With DFT (PBEsol), we obtain for the (100) face of RhLaSi3 (I4mm, no. 107) (4.2 Å slab) an average nearest-neighbour interatomic distance of 2.530 Å, a slab thickness d between the centres of the outermost atoms of 2.350 Å and a separation of the closest pair of atoms of 2.367 Å. Calculations on TiZr3O8 (I-42m, no. 121) with DFT (PBE) yield a calculated Eg of 3.44 eV. With DFT (PBEsol), we obtain for neutral H in an interstitial position in InLiCs2Br6 (Fm-3m, no. 225) (simulation box of 30 atoms) a calculated widest DOS gap near the Fermi level EF of 1.506 eV and a calculated highest occupied to lowest unoccupied eigenvalue gap of 0.000 eV. Calculations on the (100) face of Ga5P2As3 (Imm2, no. 44) (3.9 Å slab) with DFT (r2SCAN) yield an IP of 5.60 eV. As measured, MgSiP2 (I-42d) has a band gap of 2.34 eV (chalcopyrite, UV-vis-NIR transmittance). Calculations on chalcopyrite MgSiP2 (I-42d) with revPBE yield a calculated widest DOS gap near the Fermi level EF of 1.430 eV and a calculated highest occupied to lowest unoccupied eigenvalue gap of 1.430 eV. With PET-MAD-S 1.6 (machine-learned potential), we obtain for the (110) surface of HfTiSe4 (I41/amd) (6.2 Å film) a surface energy per unit area of 0.29 J/m^2. Calculations on Sn2Si3CGe4 (Cm) with PET-OMat-S (machine-learned potential) yield a softest optical mode frequency at q = 0 (negative if unstable) of 48.87 cm⁻¹. As measured, PbLi2GeS4 (I-42m) has an optical gap of 2.41 eV (reported as an indirect gap, at an unstated temperature). Calculations on PbLi2GeS4 (I-42m, no. 121) with DFT (PBEsol) yield a calculated widest DOS gap near the Fermi level EF of 2.186 eV and a calculated highest occupied to lowest unoccupied eigenvalue gap of 2.186 eV. With DFT (PBEsol), we obtain for the (100) face of Ga3PAs2 (I-4m2, no. 119) (7.9 Å slab) an IP of 5.04 eV. With DFT (r2SCAN), we obtain for a neutral Zn vacancy in ScZnAlO4 (R3m) (28-atom cell) a calculated widest DOS gap near the Fermi level EF of 4.022 eV and a calculated highest occupied to lowest unoccupied eigenvalue gap of 0.202 eV. Calculations on the (001) face of orthorhombic cobalt ditelluride (Pnnm, no. 58) (5.9 Å slab) with DFT (PBE) yield an average nearest-neighbour interatomic distance of 2.456 Å, a slab thickness d between the centres of the outermost atoms of 3.892 Å and a separation of the closest pair of atoms of 2.400 Å. Calculations on P incorporated on the Te sublattice (6-fold site) in a sheet of SnSb2Te4 (doped with 6.25% phosphorus) with DFT (PBE) (remark: doubtful) yield an E_vac − EF of 4.99 eV. Calculations on CoFe2Mn (Imma, no. 74) with MEAM (force field) yield a compression modulus of 186 GPa. Calculations on a two-dimensional structure of W3S5Se (Cm, no. 8) (N = 2 layers) with PBE+D3(BJ) yield an energy of cleavage of 0.58 J/m^2. With DFT (LDA), we obtain for ZnPtTi2 (P4mm, no. 99) a density of states within about 0.2 eV of the Fermi energy of 0.642 states/eV per atom and a Fermi-surface average of vF of 3.141 10⁵ m/s. Experimentally, As2S3 (P21/c) has a volume of 23.38 Å³/atom (diffraction). Calculations on arsenic trisulfide (Pnma, no. 62) with PET-MAD-S 1.6+D3(BJ) (machine-learned potential) yield a volume of 22.3 A^3/atom. Calculations on Ag incorporated on the Ni sublattice in NiCoSi4 (P4/mmm, no. 123) (1/4 substitution) with r²SCAN+rVV10 (remark: doubtful: it includes the strain energy of another functional's geometry) yield a ΔE_sub of 3.69 eV. With vdW-DF-cx, we obtain for Y7LaO8H8 (P4mm, no. 99) (remark: doubtful: it includes the strain energy of another functional's geometry) an E_f of -2.47 eV/atom. With optB86b-vdW, we obtain for a two-dimensional structure of Bi4SSe3Te2 (C2/m, no. 12) (number of layers: 1) a calculated smallest valence-to-conduction band gap at the same k-point of 1.138 eV. Calculations on SnAgLi2 (Fm-3m, no. 225) with DFT (PBE) yield an E_f of -0.31 eV/atom. With DFT (PBEsol), we obtain for the (100) face of MnVSi4 (C2/m, no. 12) (15.1 Å slab) (remark: doubtful) a density of states within about 0.2 eV of the Fermi energy of 0.659 states/eV per atom. Calculations on a neutral Ta interstitial in NbTa3N4O4 (Cm, no. 8) (relative to the pure elements, supercell of 36 atoms) with r²SCAN+D3(BJ)-ATM (remark: doubtful: it includes the strain energy of another functional's geometry) yield an E_form of 1.57 eV. Calculations on a neutral vacancy on the Ni sublattice in NiCo2Fe3 (P4/mmm, no. 123) (relative to the pure elements, supercell of 24 atoms) with DFT (r2SCAN) (remark: doubtful: it includes the strain energy of another functional's geometry) yield an E_form of 1.04 eV. In the lab, SrTe (Fm-3m) shows a smallest direct gap of 3.6 eV (optical spectroscopy). With RPBE, we obtain for rock salt strontium telluride a calculated Eg of 1.86 eV.